First-principles data

Formula & Symmetry & System & Method & Remark & Result & expt. \\
\hline
(110) CrS$_2$ surface & I-42d & thickness t = 9.0 Å & PBE & - & net spin moment 0.67 μB per atom & - \\
BiTeCl & P63mc & sheet, 2 layers & PBE+D3(BJ) & doubtful & electron affinity (EA) 5.77 eV & - \\
PbGaIr2 & P-6m2 & - & PET-OMat-S (machine-learned potential) & - & V/N 19.3 Å^3/atom & - \\
(11-20) Pb$_2$SSe surface & R-3m & thickness t = 8.6 Å & r²SCAN+rVV10 & - & theoretical min. direct gap 1.582 eV & bulk PbS0.5Se0.5 (alloy, Fm-3m): band gap 0.33 eV (300 K) \\
Na4ZnCdS4 & I222 & - & PBEsol & - & static dielectric constant ε$_0$ 14.4 & - \\
MoPBr & - & 2D slab & PBE & - & theoretical band gap E$_g$ 0.23 eV & - \\
Ti$_8$C$_5$ & R-3m & neutral v$_\text{Ti}$ defect (3-fold site), 26-atom cell, Ti-rich growth conditions & PBEsol & - & energy of formation 4.88 eV & - \\
rhombohedral MoS$_2$ & - & 2D slab, 2 layers thick & non-SCC DFTB+LJ (tight binding) & - & electron effective mass 0.60 mₑ & - \\
Co$_2$VZrSi$_2$ & Pmn2$_1$ & - & PBE & - & DOS within ~0.4 eV of E$_F$ 0.820 states/eV per atom & - \\
Ge$_7$Si$_5$ & R3 & - & MACE-MPA-0 (machine-learned potential) & - & polycrystalline shear modulus in the Voigt-Reuss-Hill approximation 46.68 GPa; E$_{Hill}$ 117.3 GPa; c$_{11}$ 143.4 GPa; c$_{12}$ 53.41 GPa; c$_{13}$ 39.29 GPa; c$_{33}$ 174.0 GPa & - \\
Te & P3121 & (0001) surface, 10.0 Å film & HSEsol & - & theoretical band gap E$_g$ 0.00 eV & bulk Te (hexagonal, P3121): band gap 0.33 eV \\
wurtzite CdS & P63mc & (11-20) surface, 6.3 Å film & PBEsol & - & electron affinity (EA) 3.97 eV & CdS (P63mc): electron affinity 4.5 eV \\
Ta$_2$O$_5$ & Cmmm & N$_\text{O}$ defect (site 1 of 3), on 1 of 20 sublattice sites & PBE & - & M$_{tot}$ per cell 1 μB; largest atomic spin magnetic moment 0.674 μB & - \\
(010) Cu$_3$Ni surface & C2/m & thickness t = 7.5 Å & PBEsol & - & avg. NN distance r$_{NN}$ 2.424 Å; slab thickness between the outermost nuclei 6.151 Å; minimum nearest-neighbour distance 2.355 Å & - \\
YLaO$_3$ & P3m1 & neutral v$_\text{La}$ defect, simulation box of 30 atoms & PBEsol & - & theoretical widest DOS gap near the Fermi level E$_F$ 4.064 eV; theoretical energy separation between the highest filled and lowest empty states 0.000 eV & - \\
Ni2GeSi & Pmc21 & - & PBE & - & density of states at the Fermi level 0.282 states/eV per atom & - \\
Al$_4$PAs$_2$Sb & P-42m & Te$_\text{P}$ defect, on 1 of 4 sublattice sites & rSCAN & - & theoretical widest DOS gap near the Fermi level E$_F$ 0.988 eV; theoretical energy separation between the highest filled and lowest empty states 0.000 eV & - \\
GaAlSe3 & Cm & (010) surface, 3.8 Å film & HSE06@PBE & - & theoretical min. direct gap 1.811 eV & - \\
PdNi$_2$CoGe$_2$Si$_2$ & Pm & - & SevenNet-0 (machine-learned potential) & - & V/N 13.5 Å^3/atom & - \\
(10-10) hexagonal close-packed Zn surface & - & thickness t = 13.8 Å & PET-OMAD-S (machine-learned potential) & - & surface energy σ 0.76 J/m2 & Zn (P63/mmc): mean surface energy 0.83 J/m² (solid-vapor, at the melting point) \\
(11-20) MoSi$_3$C$_4$ surface & P3m1 & thickness t = 6.2 Å & PBEsol & - & electron affinity (EA) 4.57 eV & - \\
(100) NiFe$_3$P$_2$ surface & Pmn2$_1$ & thickness t = 5.3 Å & WC & - & DOS within ~0.2 eV of E$_F$ 0.928 states/eV per atom; spin polarisation near the Fermi level -28.09 %; largest atomic spin magnetic moment 2.308 μB & - \\
orthorhombic SiP$_2$ & Pbam & - & r²SCAN+D3(BJ) & - & a-axis lattice constant 9.854 Å; unit-cell edge length b 14.39 Å; unit-cell edge length c 3.433 Å; ρ 2.457 g/cm³; avg. NN distance r$_{NN}$ 2.241 Å; average layer-to-layer distance 7.194 Å & a = 10.08, b = 13.98, c = 3.436 Å (on the paper's own axes) \\
Sb$_2$Se$_2$Te & R3m & 2D slab, 2 layers thick & LDA & doubtful & electron affinity (EA) 5.35 eV & - \\
HfSiO$_4$ & I4$_1$/amd & Bi$_\text{Hf}$ defect, on 1 of 6 sublattice sites & PET-MAD-S 1.6 (machine-learned potential) & - & substitutional energy 9.39 eV & - \\
(010) InScY$_2$N$_4$ surface & C2/m & thickness t = 5.0 Å & r²SCAN+D3(BJ)-ATM & - & E$_{vac}$ − E$_{VBM}$ 3.34 eV & - \\
PbS$_2$ & I4/mcm & neutral S$_\text{i}$ defect, 24-atom cell, S-rich growth conditions & PET-OMAD-S (machine-learned potential) & - & energy of formation 1.30 eV & - \\
ordered HfMo0.5W0.5O5 & Pm & - & MACE-MPA-0 (machine-learned potential) & doubtful: the cell and its end members may not have kept one structure & energy of mixing ΔE$_{mix}$ (reference states: HfWO$_5$ and HfMoO$_5$, both in space group Pmc21) 2.316 meV/atom & - \\
VO$_2$ & - & (100) thin film, approx. thickness 11 Å, S instead of the outermost O & PBEsol & - & avg. NN distance r$_{NN}$ 1.897 Å; height difference Δz between the highest and lowest atoms 12.11 Å; substituent–host NN distance in the slab 2.246 Å & - \\
Ca$_2$SrF$_6$ & I4/mmm & - & PBEsol & - & min. optical phonon freq. at Γ (imag. as negative) 102.8 cm-1; ⟨ε$_∞$⟩ 2.306 & - \\
PbSiAsSb & R3m & 2D slab, 2 layers thick & LDA & doubtful & workfunction 4.77 eV & - \\
Hf$_2$CSn MAX phase & - & neutral v$_\text{Sn}$ defect, relative to the pure elements, supercell of 32 atoms & SevenNet-0 (machine-learned potential) & - & energy of formation 1.44 eV & - \\